DFT results

BaPd2Sb2 in P4/nmm, #129 was studied in r2SCAN meta-GGA, where its net magnetic moment μ equals 0.00 μ_B/atom. CuZnSe2 in R3m, #160 (wavelength: 633, thickness: 10) was studied in PBEsol, from the optical spectrum, where its Drude plasma frequency equals 3.15 eV. In the lab, MgGeN2 (Pna21) shows a band gap of 4.28 eV (film, optical transmittance). Within HSE06 hybrid DFT, magnesium germanium nitride in P41212, #92 is found to have a calculated Eg of 3.96 eV. Within r2SCAN, with independent particles, Hf4NbPtBi2 in I4/mcm, #140 (gap: HSE06) is found to have a thickness giving an optical density (OD) of 3 at a wavelength of 193 nm of 41 nm, a thin-film refractive index (n) at λ = 193 nm of 2.02 and an extinction coefficient k of the film at 193 nm of 2.56. Within HSE06 hybrid DFT, MnGaN2 in Pna21, #33 is found to have a calculated minimum vertical gap between the valence and conduction bands of 1.06 eV. The (100) surface plane of Pd2AgHg in I4/mmm, #139 was studied in r2SCAN meta-GGA, where its surface energy γ equals 1.16 J m⁻². Ni2RhIr2 in Cm was studied in r2SCAN+rVV10, where its V/N equals 12.6 Å³ per atom. Within r2SCAN meta-GGA, the (011) surface plane of MgTiB4 in Pmmm, #47 is found to have a surface energy γ of 2.49 J m⁻². Within HSE06 hybrid DFT, LiYTi2O6 in Pmc21, #26 is found to have a calculated Eg of 4.93 eV. ScTi4N5 in Immm was studied in r2SCAN meta-GGA, where its density equals 5.19 g/cc, its energy relative to competing phases equals 13 meV per atom, its energy of cohesion equals 6.65 eV per atom and its electronic density of states at the Fermi level N(EF) equals 0.37 per eV per atom. Within r2SCAN meta-GGA, lithium aluminate in I41/amd, #141 is found to have a compression modulus of 171 GPa. Within r2SCAN meta-GGA, MnSnN2 in Pna21 is found to have a density of 5.96 g/cc, an energy relative to competing phases of 130 meV per atom and an energy of cohesion of 4.17 eV per atom. Within r2SCAN meta-GGA, the (10-10) surface plane of Mn2Os3C in P-6m2, #187 is found to have a surface energy γ of 2.86 J m⁻². Ti2GeO6 in P42/mnm was studied in r2SCAN+U, where its net magnetic moment μ equals 0.00 μ_B/atom. Within r2SCAN meta-GGA, TiBeSi in P63/mmc is found to have a V/N of 12.6 Å³ per atom. Re6RuC in P-6m2 was studied in r2SCAN meta-GGA, where its compression modulus equals 392 GPa.